Calculated properties

| formula | space group | case | functional | result | experimental value |
|---|---|---|---|---|---|
| zinc iron oxide (Zn2FeO3) | Cmc21 | element: Fe | PBEsol+U+V | mean linear-response U 6.93 eV; metal–ligand Hubbard ⟨V⟩ (LR) 1.09 eV; d character of the VBM (PBEsol+U+V) 26 % | - |
| orthorhombic AgInS2 | - | - | HSEsol | theoretical minimum direct band gap 1.54 eV; density ρ 4.99 g/cm3; ΔE vs. competing phases -50 meV/atom | band gap = 1.98 eV (300 K, polarized electroreflectance); AgInS2 (chalcopyrite, I-42d): density = 5 g/cm³ (X-ray) |